DFT results

- zinc-blende mercury telluride: r2SCAN mean atomic volume 35.5 A^3/atom; vs expt.: volume = 33.50 Å³/atom (diffraction)
- Cs2KRbAg2Sb2 (Pm): PBEsol mean atomic volume 37.7 A^3/atom